Q: What does MACE-MPA-0 (machine-learned potential) give for Mg3CO (Cmme) (at 4 GPa)?
A: The average volume per atom is 13.4 Å³/atom.

Q: What does GGA-PBE give for Co₂WMoO₈ (P2)?
A: The average volume per atom is 11.0 Å³/atom.

In experiments on unstrained NiSc (Pm-3m), the volume is 15.94 Å³/atom (diffraction).
Q: What does GGA-PBEsol give for NiSc (Pm-3m) (+1.5% biaxial strain in the (001) plane)?
A: The average volume per atom is 15.5 Å³/atom.

Task: estimate the GGA-PBEsol result for LaPdCu₄ (R3m).
Answer: average volume per atom 15.5 Å³/atom